DFT results

HSE06@PBE predicts that orthorhombic ordered Hf0.5Zr0.5O2 in Cmmm (P = 4 GPa) has a calculated Eg (direct) of 5.711 eV.
HSE06 predicts that tetragonal nickel monoxide in P4_2/mmc (ε_[100] = -2%, uniaxial) has a calculated Eg (direct) of 2.232 eV. Experiment gives unstrained NiO (R-3m) a band gap of 4.0 eV (powder, O K-edge x-ray emission and absorption).
r2SCAN0 gives rhombohedral GaCdInO4 in R3m (keeping the ScCdInO4 lattice) a calculated Eg (direct) of 2.963 eV.
r2SCAN predicts that monoclinic ordered Ga0.25Al0.75N in Cm ((001) in-plane biaxial strain of -1.5%) has a calculated Eg (direct) of 4.308 eV. When Ga0.25Al0.75N (alloy, wurtzite, P63mc) is measured, the band gap is 5.25 eV (film, 300 K, deep-UV photoluminescence).
HSE06 predicts that tetragonal Sn4ZnSe5 in I4/mmm has a calculated Eg (direct) of 0.921 eV.
PBEsol0 gives zinc blende ZnSe a calculated Eg (direct) of 2.519 eV. In experiments on it, the band gap is 2.7 eV (zincblende, 298 K).
PBE predicts that tetragonal Pb2TiSiO6 in P4/mmm (P = 5 GPa) has a calculated Eg (direct) of 1.448 eV.
GW (G0W0@PBE) gives rock-salt CsH in Fm-3m a calculated Eg (direct) of 4.185 eV. Experiment gives it a band gap of 4.4 eV (at zero pressure).
HSE06@PBE predicts that NaLiNb2O6 in R3 has a calculated Eg (direct) of 6.001 eV.
HSE06@PBE predicts that monoclinic MgZn2O3 in Cm ((100) in-plane biaxial strain of +1.2%) has a calculated Eg (direct) of 3.305 eV. In the lab, MgZn2O3 (alloy, P63mc) shows a band gap of 3.99 eV (film, optical transmission).
HSEsol predicts that a two-dimensional (2D) nanosheet of ordered InSe0.5S0.5 has a calculated Eg (direct) of 2.378 eV.
PBE predicts that In3Cl2I in P-6m2 has a calculated Eg (direct) of 1.178 eV.
HSE06 gives LuInAl2O6 in Cm a calculated Eg (direct) of 5.064 eV.
PBE+D3(BJ) gives monoclinic In2AlPAs2 in Cm (P = 8 GPa) a calculated Eg (direct) of 1.272 eV.
HSE06 predicts that monoclinic NaAuBr3 in C2/m (shear strain of +3.38% between the [001] and [010] directions) (remark: doubtful: the step to a band edge, which was taken from another method's bands, may not hold here) has a calculated Eg (direct) of 0.806 eV.
HSE06 predicts that monoclinic AlB3N4 in C2/m has a calculated Eg (direct) of 4.013 eV.